Simulation summary

formula	symmetry	case	observed	theory	remark	result
Sn3C	Imm2	-	-	r2SCAN meta-GGA	-	average DOS within approximately ±0.2 eV of the Fermi level 0.201 states/eV per atom
rhombohedral intermetallic Ta$_2$Nb$_3$V	R$\bar{3}$m, #166	-	-	GGA-PBEsol	-	cell volume per atom 17.2 Å3/atom
CaPd2As3P	Imm2	-	-	PET-MAD-S 1.6 (machine-learned potential)	-	formation energy -0.43 eV per atom
trigonal LiGaTe$_2$ (lithium gallium telluride)	P3m1, #156	-	-	DFT-LDA	doubtful	average DOS within approximately ±0.2 eV of the Fermi level 0.326 states/eV per atom
trigonal Ca$_2$MgTe$_3$ (calcium magnesium telluride)	P$\bar{3}$m1, #164	-	-	GGA-PBEsol	-	elastic stiffness constant C$_{13}$ 29.29 GPa; elastic stiffness constant C$_{33}$ 73.09 GPa; elastic stiffness constant C$_{44}$ 30.59 GPa; Hill-averaged Poisson ratio 0.253; isotropic aggregate V$_P$ 4.115 km s⁻¹; aggregate shear-wave velocity V$_S$ 2.368 km s⁻¹
CsRb3S2	P-4m2	-	-	HSEsol	-	computed E$_g$ (direct) 2.895 eV; m$_h$* (harmonic average over directions) 2.033 m_e; Voigt–Reuss–Hill shear modulus 7.54 GPa; isotropic Young's modulus in the Voigt–Reuss–Hill (VRH) scheme 19.83 GPa; elastic stiffness constant C$_{11}$ 27.55 GPa; elastic stiffness constant C$_{12}$ 14.79 GPa
orthorhombic RuSi (ruthenium monosilicide)	Pnma, #62	fixed PtSi cell	-	GGA-PBEsol	without LO-TO splitting	ω$_{max}$(Γ) 334 cm^-1
trigonal BaCd$_2$P$_2$ (barium cadmium phosphide)	P$\bar{3}$m1, #164	-	-	r2SCAN-L	-	cell volume per atom 25.8 Å3/atom
trigonal intermetallic Ba$_2$Au	P$\bar{3}$m1, #164	-	-	MS0	-	average DOS within approximately ±0.4 eV of the Fermi level 0.817 states/eV per atom
rhombohedral CsTl$_2$InCl$_6$ (cesium thallium indium chloride)	R3, #146	-	-	DFT-LDA	-	frequency of the lowest Γ-point optical mode (negative values denote imaginary frequencies) 32.18 cm^-1
cubic intermetallic Ti$_3$Cu	Pm$\bar{3}$n, #223	-	-	EAM (force field)	without LO-TO splitting	ω$_{max}$(Γ) 439 cm^-1
monoclinic CoC$_2$N$_2$S$_2$	C2/m, #12	under an applied pressure of 1.5 GPa	-	r2SCAN+rVV10	-	longest S bond length in the first coordination shell 1.638 angstrom; volume change -5.310 %
wurtzite BP	P63mc	-	BP (F-43m): refractive index = 3.34 (at 458 nm, 298 K, Brewster angle)	r2SCAN+D3(BJ)	doubtful	zero-frequency electronic refractive index (directional average) 2.945
CuAl2-type Ta$_2$Ni	-	(001) plane strained biaxially by -1.5%	unstrained Ta2Ni (I4/mcm): volume = 15.69 Å³/atom (diffraction)	EAM (force field)	-	cell volume per atom 15.3 Å3/atom
VIn2F4	I4/mmm	-	-	GGA-PBEsol	-	crystal density 4.949 g cm⁻³
orthorhombic Mn$_2$FeB$_2$ (manganese iron boride)	Cmmm, #65	-	-	r2SCAN+rVV10	-	formation energy -0.35 eV per atom